* HfSnTe3S [Pm, monoclinic]: PBE+D3(BJ) lattice parameter a 6.427 angstrom, b 3.806 angstrom, lattice constant c 7.152 angstrom, density 6.759 g/cm^3, average nearest-neighbor distance 2.737 angstrom, angle between the a and c axes of the conventional cell 90.14 deg
* GaAlAsP [Pm, monoclinic]: PBEsol+D3 calculated band gap Eg 1.18 eV
* Cs2SnCl3I3 [Fmm2]: GGA-PBE (remark: doubtful) average high-frequency dielectric constant 3.414, directionally averaged long-wavelength refractive index 1.848
* Al2NP [P3m1, trigonal], (11-20) surface plane, film thickness 3.5 Å: HSEsol calculated minimum vertical band gap 3.670 eV
* Mg3ZnO4 [Cmmm], neutral Mg vacancy (site 1 of 2), 32-atom cell: GGA-PBE total spin magnetic moment of the cell 2 Bohr magnetons, maximum spin magnetic moment on a single atom 0.241 Bohr magnetons
* FeCoNi [P3m1, trigonal]: GGA-PBE calculated band gap Eg 0.00 eV
* Cu3Sn [P6_3/mmc, hexagonal]: r²SCAN electronic DOS in a window of about ±0.4 eV centered on the Fermi energy 0.246 states/eV per atom
* MgCdSTe [P3m1, trigonal], Ga substituting for Mg, biaxially strained by +1% in the ordered crystal's own (0001) plane, 1 out of 9: GGA-PBE lattice parameter a 4.427 angstrom, lattice constant c 7.101 angstrom, average distance from the dopant site to its 4 nearest neighbors 2.584 angstrom, change in cell volume per atom 0.077 %
* Hf2S3Se [Cm, monoclinic], isolated sheet, 2-layer: PET-OMAD-S+D3(BJ) (machine-learned potential) cleaving energy 0.70 J m⁻²
* hexagonal diamond Sn [P63/mmc], (0001) surface, 11.6 Å film, hydrogen-capped: GGA-PBE z_max − z_min of the non-H nuclei in the slab 8.532 angstrom, smallest separation between two non-hydrogen atoms 2.855 angstrom
* MnFe2Co [Imm2, orthorhombic], (010) surface plane, film thickness 8.1 Å: PET-OMat-S (machine-learned potential) γ_surf 2.42 J m⁻²
* InGa3TeSe3 [P3m1, trigonal], Al substituting for Ga (next to 1 Ga and 3 Se), site fraction 1/12: HSE06@PBE calculated maximum gap around the Fermi energy 0.886 eV, calculated energy gap between occupied and unoccupied states 0.886 eV
* InGa4As5 [R3m, rhombohedral]: MACE-MPA-0 (machine-learned potential) elastic stiffness constant C44 23.47 GPa
* AlGaZnO4 [Imma, orthorhombic]: r²SCAN calculated maximum gap around the Fermi energy 3.925 eV, calculated energy gap between occupied and unoccupied states 3.925 eV
* antimony(III) selenide [Pnma, orthorhombic], isolated sheet, 1 monolayer: r²SCAN ionisation energy 5.33 eV [lab value: Sb2Se3 (orthorhombic, Pbnm setting, Pnma): ionisation energy 5.13 eV ((100) face, XPS valence band edge and secondary electron cut-off)]
* CrB-type SrSi [Cmcm], (001) surface, 10.1 Å film: GGA-PBE γ_surf 0.61 J m⁻²
* SiGe [Imm2], (010) surface, 19.4 Å film, hydrogen-capped: RPBE EA 3.84 eV
* Ga2PAs [Pmn2_1, orthorhombic]: r²SCAN lattice parameter a 3.929 angstrom, b 7.861 angstrom, lattice constant c 5.556 angstrom
* potassium molybdate(VI) [C2/m, monoclinic]: r²SCAN calculated band gap Eg 4.75 eV
* Sn6GeSi5 [P1, triclinic], neutral interstitial Li, relative to the pure elements, supercell of 24 atoms: revTPSS (remark: doubtful: it includes the strain energy of another functional's geometry) E_form -0.35 eV
* Si3C2Ge [C2, monoclinic]: GGA-PBE volume 13.7 Å^3/atom
* zinc tin trioxide [C2/m, monoclinic], (001) surface plane, film thickness 5.9 Å: rigid-ion Morse (force field) γ_surf 1.07 J m⁻²
* BiSbSeTe2, Pb substituting for Bi in a sheet, site fraction 1/4: GGA-PBE (remark: doubtful) substitutional energy 0.48 eV
* zinc indium selenide [Aem2, orthorhombic]: PET-MAD-S 1.6+D3(BJ) (machine-learned potential) Hill-averaged shear modulus GH 20.25 GPa, Hill-averaged Young's modulus 51.27 GPa, highest zone-center phonon frequency of the computed cell 226.8 1/cm